DFT results

Task: estimate the PBE result for Li2GeTeO6 in R3 (-1.5% biaxial strain in the (11-20) plane, other dimensions held).
Answer: computed E_gap 2.00 eV
In the lab, unstrained Li2GeTeO6 (R3) shows a band gap of 4.65 eV (powder, diffuse reflectance).

Task: estimate the PBE+D3(BJ) result for a sheet of Mo₂W₂STe₇ (in-plane εxx = εyy = +1.5%) (remark: doubtful).
Answer: vacuum work function 4.47 eV

Q: What does r2SCAN give for Y₂O₃ in No. 11 (-0.75% (010) biaxial strain)?
A: The longest O–X distance (X = first-shell neighbor) is 2.675 Å and the out-of-plane strain normal to (010) is 0.427 %.

Q: What does PBE+D3 give for a sheet of BiSbTe₃?
A: The hole effective mass mh* harmonically averaged over directions is 0.691 m0.

Task: estimate the PBE0 result for InF₃ in No. 167.
Answer: computed E_gap 6.85 eV
When it is measured, the band gap is 8.2 eV.

Q: What does PBE+D3(BJ) give for Y₂S₂Se in No. 164?
A: The V/N is 32.1 A^3/atom.

Q: What does PBE give for NbLiO₃ in No. 14 (-2.25% [100] uniaxial strain)?
A: The computed minimum direct band gap is 3.461 eV.
In experiments on unstrained NbLiO3 (R3c), the smallest direct gap is 4.0 eV (single crystal, 298 K, direct transition).

Q: What does PET-OMat-S (machine-learned potential) give for T′-CuPr₂O₄?
A: The V/N is 14.2 A^3/atom.
Measurements on it find a volume of 13.69 Å³/atom (diffraction).

Task: estimate the HSE06@PBE result for a sheet of PtSe₂ (using the PtS₂ cell parameters).
Answer: ionisation energy 5.58 eV

Task: estimate the PBE result for Ga₅P₃As₂ in No. 160 (remark: doubtful).
Answer: relative permittivity εr (electronic contribution, averaged over directions) 11.87 and polarization-averaged long-wavelength refractive index 3.445

Task: estimate the rev-vdW-DF2 result for ZnPbO₂ in No. 99 (-1.2% [110] uniaxial strain) (remark: doubtful).
Answer: hole effective mass mh* harmonically averaged over directions 0.860 m0

Task: estimate the PBEsol result for In2NP in Pmc21 (+1% uniaxial strain along [100]).
Answer: longest In–X distance (X = first-shell neighbor) 2.227 Å and ⟨ε⊥⟩ -0.294 %

Q: What does PBEsol give for BiSbSe₃ in No. 62?
A: The lattice parameter a is 11.64 Å, the lattice constant b is 4.044 Å, the c-axis length is 11.43 Å, the D_calc is 7.003 g/cm3 and the ⟨dNN⟩ is 2.731 Å.

Task: estimate the PBEsol result for CsCl-type RbBr in No. 221 (remark: without LO-TO splitting).
Answer: highest Γ-point phonon frequency 75 1/cm
Measurements on RbBr (Fm-3m) find a highest zone-centre phonon of 88 cm⁻¹ (film, far-infrared transmission).

Q: What does AM05 give for Al₄InN₅ in No. 166 (-2.25% (0001) biaxial strain, out-of-plane dimension fixed)?
A: The hole effective mass mh* harmonically averaged over directions is 0.691 m0, the strain energy per atom is 19.30 meV/atom and the mean biaxial stress (tension positive) is -15.85 GPa.

Q: What does MACE-MPA-0 (machine-learned potential) give for NbInO₄ in No. 65?
A: The V/N is 13.0 A^3/atom.
In the lab, NbInO4 (P2/c) shows a volume of 11.96 Å³/atom (diffraction).